First-principles data

[GGA-PBEsol] trigonal Zn2PtTi3 in P-3m1: DOS within ~0.2 eV of E_F = 1.109 states/eV per atom, elastic constant C11 = 227.2 GPa, elastic constant C12 = 134.6 GPa, elastic constant C13 = 84.56 GPa, elastic constant C33 = 262.5 GPa, elastic constant C44 = 22.41 GPa
[BEEF-vdW] cubic ZnN in F-43m, on the lattice of CoN: calculated electronic band gap = 0.0 eV
[GGA-PBEsol] trigonal CdSrO2 in P3_121 (remark: without LO-TO splitting): top zone-centre optical mode = 525 1/cm
[GGA-PBEsol] AlPOTe2Se in P1: ΔH_f = -0.6 eV per atom
[GGA-PBEsol] orthorhombic TiZr2MoN4 in Cmmm: wavenumber of the lowest-lying optical phonon at the Brillouin zone centre (negative if imaginary) = 54.08 1/cm
[DD-RSH-CAM] cubic spinel cadmium indium oxide, +2.4% biaxial strain in the (111) plane, other dimensions held: calculated minimum direct band gap = 3.405 eV
[HSE06 hybrid DFT] tetragonal AgZnBaGe2 in I-4m2 (remark: doubtful: it includes the strain energy of another functional's geometry): ΔH_f = -0.4 eV per atom
[r2SCAN meta-GGA] PdNiSn4 in P4/mmm, on the lattice of PdAuSn4: DOS within ~0.2 eV of E_F = 0.484 states/eV per atom, intraband plasma frequency ω_p (isotropic average) = 5.923 eV, ħω_p,ab = 6.193 eV, Drude plasma energy ħω_p along the c axis = 5.342 eV, product of resistivity and electron mean free path, averaged over directions = 12.22 10⁻¹⁶ Ω m², basal-plane ρλ = 11.20 10⁻¹⁶ Ω m²
[HSE06 hybrid DFT] tetragonal CuAuLa2 in P4/mmm: wavenumber of the lowest-lying optical phonon at the Brillouin zone centre (negative if imaginary) = 62.47 1/cm
[PET-OMat-S (machine-learned potential)] monoclinic Ba6Te2S3Se in C2: wavenumber of the lowest-lying optical phonon at the Brillouin zone centre (negative if imaginary) = 48.13 1/cm
[MACE-MPA-0 (machine-learned potential)] tetragonal ScSrSb in I4/mmm: Hill shear modulus = 24.54 GPa, VRH Young's modulus = 61.75 GPa, elastic constant C11 = 63.45 GPa, elastic constant C12 = 29.30 GPa, elastic constant C13 = 28.92 GPa, elastic constant C33 = 84.40 GPa
[GGA-PBEsol] monoclinic ZnAg2SiSe4 in Pc: electron effective mass m* = 0.10 m₀
[PET-OMat-S (machine-learned potential)] trigonal InLiCs2Cl6 in P-3m1: elastic constant C44 = 1.25 GPa, VRH Poisson's ratio = 0.327
[GGA-PBEsol] trigonal ZnO (zinc(II) oxide) in P3m1, -1.2% biaxial strain in the (0001) plane (remark: without LO-TO splitting): top zone-centre optical mode = 553 1/cm; vs experiment: ZnO (P63mc): highest zone-centre phonon 552 cm⁻¹ (the silent B1 mode, at 10 K, by inelastic neutron scattering, on a single crystal)
[HSE06 hybrid DFT] tetragonal CrO (chromium monoxide) in P4_2/mmc (remark: not the ground state; doubtful; without LO-TO splitting): top zone-centre optical mode = 665 1/cm
[GGA-PBEsol] GaAuBi2 in R3m, at 1.5 GPa: mean atomic volume = 31 Å3/atom
[PBEsol+D3(BJ)] trigonal InMgRbBr6 in P312: electron effective mass m* = 0.52 m₀
[OFR2] tetragonal ordered Ba2Sb0.5As0.5 in P4/mmm: mean atomic volume = 42 Å3/atom
[r2SCAN meta-GGA] ZnBeSe2 in I-42d (remark: without LO-TO splitting): top zone-centre optical mode = 512 1/cm
[r2SCAN meta-GGA] RbCsSc2Se4 in P-6m2: mean atomic volume = 28 Å3/atom
[HSE06 hybrid DFT] c-boron monoarsenide, -3% uniaxial strain along [001]: calculated minimum direct band gap = 3.742 eV, ΔE vs. the undeformed cell = 10.24 meV per atom, uniaxial stress (tension positive) = -7.948 GPa; vs experiment: unstrained BAs (F-43m): smallest direct gap 4.12 eV (298 K, ellipsometry)
[GGA-PBEsol] hexagonal PdZrGe in P-6m2: product of resistivity and electron mean free path, averaged over directions = 15.80 10⁻¹⁶ Ω m², basal-plane ρλ = 26.95 10⁻¹⁶ Ω m², c-axis resistivity–mean free path product = 8.645 10⁻¹⁶ Ω m², VRH Poisson's ratio = 0.304, v_L (polycrystal) = 5.345 km/s, shear sound speed (polycrystalline) = 2.837 km/s
[r2SCAN meta-GGA] CrB-type NbB in Cmcm, +3% biaxial strain in the (010) plane: mean atomic volume = 12 Å3/atom; vs experiment: unstrained NbB (Cmcm): volume 11.39 Å³/atom (diffraction)
[WC] InAl2N3 in P3m1, +2% uniaxial strain along [0001], other dimensions held: ΔE vs. the undeformed cell = 5.367 meV per atom, uniaxial stress (tension positive) = 7.310 GPa
[Stillinger-Weber (force field)] trigonal ordered Cd0.125Hg0.125Zn0.75Se in P3m1: Hill shear modulus = 27.42 GPa, VRH Young's modulus = 71.71 GPa, elastic constant C11 = 108.5 GPa, elastic constant C12 = 46.77 GPa, elastic constant C13 = 38.93 GPa, elastic constant C33 = 95.14 GPa
[HSE06 hybrid DFT] MgY2HfO6 in R-3: electron effective mass m* = 0.60 m₀
[GGA-PBEsol] tetragonal Al6AuBa in P4/mmm: B_0 = 73 GPa
[PET-MAD-S 1.6 (machine-learned potential)] orthorhombic Hg3Se2Te in Imm2: Hill shear modulus = 11.83 GPa, VRH Young's modulus = 32.51 GPa, VRH Poisson's ratio = 0.374, v_L (polycrystal) = 2.750 km/s, shear sound speed (polycrystalline) = 1.235 km/s, Debye temperature from elastic wave velocities = 131.1 K
[GGA-PBEsol] orthorhombic BiZnTe in Pmn2_1, on the lattice of NiBiTe: wavenumber of the lowest-lying optical phonon at the Brillouin zone centre (negative if imaginary) = 19.82 1/cm
[r2SCAN meta-GGA] Li3F2Cl in P-3m1 (remark: doubtful): directionally averaged hole effective mass (harmonic mean) = 0.829 m₀
[DD-PBE0] rhombohedral LuAlO3 (lutetium orthoaluminate) in R32: calculated electronic band gap = 7.0 eV
[MACE-MPA-0 (machine-learned potential)] Sc2CSb in P63/mmc: elastic constant C44 = 47.29 GPa, VRH Poisson's ratio = 0.247, v_L (polycrystal) = 5.674 km/s, shear sound speed (polycrystalline) = 3.287 km/s, Debye temperature from elastic wave velocities = 412.3 K